First-principles data

Crystal, Symmetry, Case, Theory, Remark, Result, measured
LaZrNO2, Pnma, "P substituting for N, 1 in 8", r2SCAN meta-GGA, -, substitution energy 2.28 eV, -
Cu2ZnSiS4, Pc, "Cd substituting for Cu (site 2 of 2), 1 in 8", HSE06 hybrid DFT, -, substitution energy 2.14 eV, -
FeCo₃Ge(001) surface, "Cmcm, No. 63", slab thickness = 5.9 Å, PBEsol+DMFT, -, calculated band gap 0.00 eV, -
RuNi₄Al₅, "P4/m, No. 83", "neutral Al-site vacancy (V_Al) (14-fold site), 30-atom supercell", TM, -, density of states within about 0.4 eV of the Fermi level 0.483 states/eV per atom, -
ordered Sn₀.₂Ge₀.₈S₀.₈Te₀.₂, "Cm, No. 8", "neutral S-site vacancy (V_S) (site 1 of 4), 30-atom supercell", DFT-LDA, -, calculated gap between filled and empty levels 0.000 eV, -
ZnTiNb2O8, P2, "neutral O vacancy (site 2 of 4), 24-atom cell", HSE06 hybrid DFT, -, calculated widest gap near the Fermi level 2.800 eV; calculated gap between filled and empty levels 1.329 eV; net spin moment of the cell 2 μB; largest spin moment on one atom 0.826 μB, -
Sr₅Ga₂Sb, "Fmmm, No. 69", "neutral Sr-site vacancy (V_Sr) (14-fold site), 32-atom supercell, elemental reference states", r2SCAN meta-GGA, -, defect formation energy 0.77 eV, -
ordered Hg₀.₅Zn₀.₅S, "Pna2₁, No. 33", "Cl substituting for S (Cl_S) (site 1 of 2), 1-in-16 replacement", optB88-vdW, doubtful: it includes the strain energy of another functional's geometry, substitution energy 0.30 eV, -
Fe₂Pt₂Pd₅, "C2/m, No. 12", -, DFT (PBEsol), -, net moment 0.91 μB per atom, -
Y3Ge2, P4/mbm, "(101) surface, 5.5 Å film", r2SCAN meta-GGA, -, work function 3.18 eV, -
Sc₂NiIn₂Sn₄, "Cmmm, No. 65", -, DFT (PBEsol), -, lowest optical phonon at the zone centre (negative if imaginary) 49.34 cm⁻¹, -
Ir₂Pt(001) surface, "Cmcm, No. 63", slab thickness = 9.6 Å, DFT-LDA, doubtful: it includes the strain energy of another functional's geometry, surface energy 3.06 J/m², -
β-Y2Si2O7, C2/m, -, BEEF-vdW, -, volume 13.4 Å³ per atom, "volume 12.91 Å³/atom (100 K, diffraction)"
MnBr2, P63mc, -, r²SCAN-L, -, calculated widest gap near the Fermi level 1.929 eV; calculated gap between filled and empty levels 1.929 eV, "MnBr2 (P-3m1): band gap 4.4 eV (film, 1 layer, 1.7 K, scanning tunnelling spectroscopy)"
YSc₇N₈, "Fm-3m, No. 225", "neutral antisite Y on the Sc sublattice (Y_Sc) (site 2 of 2), 32-atom supercell, elemental reference states", r2SCAN meta-GGA, -, defect formation energy 1.31 eV, -
IrCo2Pt, P4/nmm, "Ga substituting for Pt, 1 in 8", PET-OMat-S (machine-learned potential), -, substitution energy -0.76 eV, -
orthorhombic PdS2, Pbca, "sheet, 2 layers", r²SCAN+rVV10, -, ionization potential 5.34 eV, -
Lu2Te3, R-3, "(11-20) surface, 14.6 Å film", optB88-vdW, -, electron affinity 4.61 eV, -
Fe₂Co₃(10-11) surface, "R-3m, No. 166", slab thickness = 4.2 Å, DFT (PBEsol), not the ground state, surface energy 2.84 J/m², -
CoPtNiAl, R3m, "(11-20) surface, 5.4 Å film", EAM (force field), -, surface energy 1.96 J/m², -
B2 DyCd(110) surface, -, slab thickness = 5.3 Å, PBEsol+SOC, -, surface energy 0.95 J/m², -
Ba₂ScTaO₆, "P4/mmm, No. 123", "neutral antisite Sc on the Ta sublattice (Sc_Ta), 40-atom supercell", r2SCAN meta-GGA, -, mean outward shift of the defect site's first shell of neighbours 0.093 Å; largest shift of a host atom 0.098 Å, -
kesterite CZTSe, -, -, r²SCAN+rVV10, -, calculated widest gap near the Fermi level 0.328 eV; calculated gap between filled and empty levels 0.054 eV, "band gap 1.05 eV (kesterite, direct, at zone centre, diffuse reflectance and transmission)"
Zr₄CuC₂N, "R-3m, No. 166", "neutral Cu-site vacancy (V_Cu), 32-atom supercell, elemental reference states", MACE-MPA-0 (machine-learned potential), -, defect formation energy 0.60 eV, -
6R-calcium disilicide(11-20) surface, -, slab thickness = 3.9 Å, DFT (PBEsol), -, surface energy 0.95 J/m², -
IrCu, -, "(100) slab, approx. thickness: 11 Å, orientation: {111} (parent cubic basis), substitution: Al for outermost Cu", HSE06 hybrid DFT, -, work function 5.18 eV, -
ordered Sc₀.₅Ga₀.₂₅Al₀.₂₅N, "Pm, No. 6", "B substituting for Ga (B_Ga), 1-in-4 replacement", r2SCAN meta-GGA, -, substitution energy 1.03 eV, -
Mo3FeS4, P-1, -, r2SCAN meta-GGA, -, volume 17.0 Å³ per atom, volume 16.79 Å³/atom (diffraction)
Mo₄Cr(110) surface, "I4/m, No. 87", slab thickness = 4.9 Å, HSE06 hybrid DFT, -, work function 4.27 eV, -
Hf2TiNbN4, I-4m2, -, MACE-MPA-0 (machine-learned potential), -, volume 11.0 Å³ per atom, -
V₇PbAl₄C₄, "P-6m2, No. 187", pair arrangement: intermediate, OFR2, -, density of states within about 0.4 eV of the Fermi level 0.619 states/eV per atom, -
NaAcPb2S4, I4/mmm, "(100) surface, 11.8 Å film", HSE06 hybrid DFT, -, mean distance to the nearest neighbour 2.811 Å; distance between the film's outermost nuclei 9.206 Å; shortest distance between two atoms 2.711 Å, -